Computed values

With LDA+SOC, we obtain for Heusler Co$_2$MnGa ([110] axis strained by +1.6%, remaining dimensions unchanged) a total magnetic moment per atom of 1.02 μ_B/atom. In experiments on unstrained Co2MnGa (cubic Heusler, Fm-3m), the saturation moment per atom is 1.01 μB.
Calculations on TiV$_2$CN$_2$ (space group No. 156) (lattice parameters set to TiW$_2$CN$_2$ values) with HSE06 yield a theoretical E$_{gap}$ of 0.00 eV.
Calculations on NaNSe$_3$ (space group No. 167) with PBEsol yield a N(E) within ~0.2 eV of E$_F$ of 0.712 states/eV per atom.
Calculations on Mg$_2$SiO$_4$ (space group No. 122) (at 1.5 GPa) with PET-OMAD-S (machine-learned potential) yield a volume per atom of 10.9 Å³ per atom. In experiments on Mg2SiO4 (Pnma) at ambient pressure, the volume is 10.34 Å³/atom (diffraction).
Calculations on tetragonal Ge2 Sn1 Te2 Ti1 (space group P4mm) with WC yield a theoretical E$_{gap}$ of 0.00 eV.
With HISS, we obtain for B11 TiAg (space group P4/nmm) a volume per atom of 17.2 Å³ per atom. In experiments on TiAg (P4/mmm), the volume is 17.17 Å³/atom (diffraction).
With r2SCAN+D3(BJ), we obtain for K$_2$SrTa$_2$O$_7$ (space group No. 139) a volume per atom of 14.2 Å³ per atom. In the lab, it shows a volume of 14.42 Å³/atom (diffraction).
With PET-OMat-S (machine-learned potential), we obtain for zinc blende BeTe a volume per atom of 22.7 Å³ per atom.
Calculations on TiHfCu2Ge4 (space group P4mm) with PBEsol yield an electron-phonon resistivity at 300 K of 26.5 micro-ohm cm.
With PBEsol+D3(BJ), we obtain for Ag2GeO3 (space group P212121) (remark: doubtful: it includes the strain energy of another functional's geometry) a ΔH$_f$ of -0.79 eV atom⁻¹.
With PET-OMat-S (machine-learned potential), we obtain for NaRhS2 (space group P-3m1) a ΔH$_f$ of -0.77 eV atom⁻¹.
Calculations on ZnTl2 (space group I4/mcm) (on the lattice of ZnIn2) with PBEsol yield an average distance from each atom to its closest neighbor of 2.867 Å and an avg. NN distance at the Tl site (15 neighbors) of 3.333 Å.
Calculations on Sc2CdSi2 (space group P4/mbm) with HSE06 yield a theoretical E$_{gap}$ of 0.00 eV.
Calculations on SrLaPdIn (space group No. 216) with r2SCAN+SOC yield a N(E) within ~0.2 eV of E$_F$ of 0.759 states/eV per atom and a Fermi velocity averaged over the Fermi surface of 4.069 10⁵ m/s.
Calculations on AuCNS (space group No. 58) with PBEsol yield a CBM effective mass of 0.72 m₀.
Calculations on K$_2$ScSbTe$_3$S (space group No. 6) (ε_[001] = +2.4%, uniaxial) with MACE-MPA-0 (machine-learned potential) yield a volume per atom of 32.7 Å³ per atom.
With LDA, we obtain for In$_5$NAs$_4$ (space group No. 160) a ΔH$_f$ of -0.11 eV atom⁻¹.
Calculations on Sc9Hf2Zr (space group Immm) with PBEsol yield a ΔH$_f$ of 0.05 eV atom⁻¹.
With r2SCAN+D3(BJ), we obtain for Zr$_3$Pd$_2$Zn (space group No. 99) a theoretical E$_{gap}$ of 0.00 eV.
Calculations on ZrNi$_2$Si$_2$ (space group No. 139) ((001)-plane biaxial strain: +2.4%) with LDA yield a N(E) within ~0.2 eV of E$_F$ of 0.510 states/eV per atom, a strain energy of 11.15 meV/atom and a mean in-plane normal stress in the tension-positive convention of 5.321 GPa.
Calculations on LaAuAl5 (space group P4/mmm) with PBEsol yield a theoretical E$_{gap}$ of 0.00 eV.
With PBEsol, we obtain for CsMgRhCl6 (space group P312) (remark: without LO-TO splitting) a top zone-centre optical mode of 339 cm-1.
Calculations on Li2HfCl6 (space group R-3) (-1% uniaxial strain along [11-20]) with DD-r2SCANH yield a theoretical direct gap E$_g$,dir of 7.503 eV.
Calculations on KNa2Au3SbP (space group R3m) (-0.8% biaxial strain in the (0001) plane) with PBEsol yield a volume per atom of 24.1 Å³ per atom.